Computed values

Calculations on RbS<sub>2</sub>Y [R-3m, no. 166] (+2% biaxial strain parallel to (11-20)) with r2SCAN yield a min. optical phonon freq. at Γ (imag. as negative) of 68.63 cm⁻¹. With r2SCAN, we obtain for rock-salt LaSb [Fm-3m] a volume of 35.3 Å³/atom. Experiment gives it a volume of 33.93 Å³/atom (diffraction). With rev-vdW-DF2, we obtain for WMoTe4 [P-6m2] a shear modulus (VRH average) of 32.02 GPa, a VRH-averaged elastic modulus E of 75.90 GPa, an elastic tensor component C<sub>11</sub> of 129.6 GPa, an elastic tensor component C<sub>12</sub> of 28.64 GPa and an elastic tensor component C<sub>13</sub> of 11.82 GPa. Calculations on InAlSb2 [P-4m2] (+2.4% uniaxial strain along [001]) with PBE (remark: without LO-TO splitting) yield an ω<sub>max</sub>(Γ) of 301 cm⁻¹. Calculations on EuSiZn [Immm, no. 71] (-1.6% biaxial strain parallel to (100)) with PBEsol yield a unit-cell parameter a of 4.211 Å, a b lattice parameter of 7.169 Å, a lattice constant c of 7.973 Å, a mass per unit volume of 6.772 g/cm^3, an average nearest-neighbor distance of 2.621 Å and a distance from europium to the closest atom in its first coordination shell of 3.099 Å. Calculations on a 2D sheet of aluminum chloride (AlCl3) (+1% in-plane biaxial strain) with PBEsol yield a VBM depth below vacuum of 7.93 eV. With PBE, we obtain for AgCl<sub>5</sub>Li<sub>4</sub> [R-3m, no. 166] (-1% [11-20] uniaxial strain) an effective mass of electrons of 0.72 m₀. With MEAM (force field), we obtain for manganese (Mn) [Im-3m, no. 229] (under 9 GPa) a volume of 11.8 Å³/atom. As measured, Mn (I-43m) at ambient pressure has a volume of 12.21 Å³/atom (298 K, diffraction). With r2SCAN, we obtain for CdGaInSe<sub>4</sub> [I-4, no. 82] (-3% biaxial strain parallel to (110)) a volume of 26.3 Å³/atom. With r2SCAN, we obtain for Al<sub>2</sub>Mg<sub>3</sub>O<sub>6</sub> [R3m, no. 160] (under 12 GPa) a calculated smallest valence-to-conduction band gap at the same k-point of 4.923 eV. With PBE, we obtain for LiLaHfTiO6 [F-43m] a unit-cell parameter a of 7.982 Å, a mass per unit volume of 6.115 g/cm^3, an average nearest-neighbor distance of 2.131 Å, a distance from titanium to the closest atom in its first coordination shell of 1.946 Å and a largest Ti–ligand distance in the first coordination shell of 1.946 Å. With PBE, we obtain for orthorhombic PtSi [Pnma] a D(E) averaged from about 0.2 eV below to about 0.2 eV above E<sub>F</sub> of 0.235 states/eV per atom, a shear modulus (VRH average) of 67.67 GPa and a VRH-averaged elastic modulus E of 179.6 GPa. Calculations on SnNF [F-43m] with PBEsol yield a shear modulus (VRH average) of 79.18 GPa, a VRH-averaged elastic modulus E of 203.6 GPa, an elastic tensor component C<sub>11</sub> of 369.5 GPa, an elastic tensor component C<sub>12</sub> of 52.91 GPa and an elastic tensor component C<sub>44</sub> of 47.83 GPa. With GW (G0W0 from LDA), we obtain for AlGaN<sub>3</sub>Y [P3m1, no. 156] a calculated VBM–CBM gap of 2.70 eV. Calculations on tetradymite-type Sb<sub>2</sub>SeTe<sub>2</sub> (+1.6% biaxial strain parallel to (0001)) with PBE+D3(BJ) yield a calculated VBM–CBM gap of 0.00 eV. As measured, unstrained Sb2SeTe2 (R-3m) has a band gap of 0.34 eV (296 K, optical transmission). With PBE, we obtain for tetragonal BaTiO3 [P4mm] (+2.4% uniaxial strain along [001], other dimensions held) a min. optical phonon freq. at Γ (imag. as negative) of -126.3 cm⁻¹. With PBEsol, we obtain for a 2D sheet of Nb<sub>2</sub>S<sub>6</sub>Sn an average nearest-neighbor distance of 2.492 Å, a thickness d from the bottommost to the topmost atom of 3.844 Å, a unit-cell parameter a of 3.191 Å, a b lattice parameter of 19.99 Å and a mean Sn-site bond distance (CN = 4) of 2.726 Å. Calculations on GaInSSe [P3m1, no. 156] (+3% biaxial strain parallel to (0001)) with PBE+D3(BJ) yield a volume of 26.4 Å³/atom. With LAK, we obtain for Cd<sub>3</sub>SeTe<sub>2</sub> [Imm2, no. 44] (shear strain of +2.4% between the [010] and [100] directions) a calculated smallest valence-to-conduction band gap at the same k-point of 1.319 eV. With revPBE, we obtain for LaYN2 [P-6m2] (at 5 GPa) a volume of 19.0 Å³/atom. Calculations on AgAl<sub>4</sub>Cu [I422, no. 97] with LDA yield a mass per unit volume of 4.983 g/cm^3, an average nearest-neighbor distance of 2.583 Å, a unit-cell parameter a of 6.106 Å, a lattice constant c of 4.993 Å and a mean Ag-site bond distance (CN = 10) of 2.601 Å. Calculations on As<sub>2</sub>Mg<sub>4</sub>O<sub>9</sub> [P-3c1, no. 165] (-3.6% biaxial strain parallel to (0001)) with PET-OMAD-S (machine-learned potential) yield a volume of 9.5 Å³/atom. Calculations on As<sub>3</sub>In<sub>4</sub>P [P-43m, no. 215] with SCAN yield a heat of formation of -0.32 eV/atom. With LDA, we obtain for L21-AlNi<sub>2</sub>Ti a volume of 12.0 Å³/atom.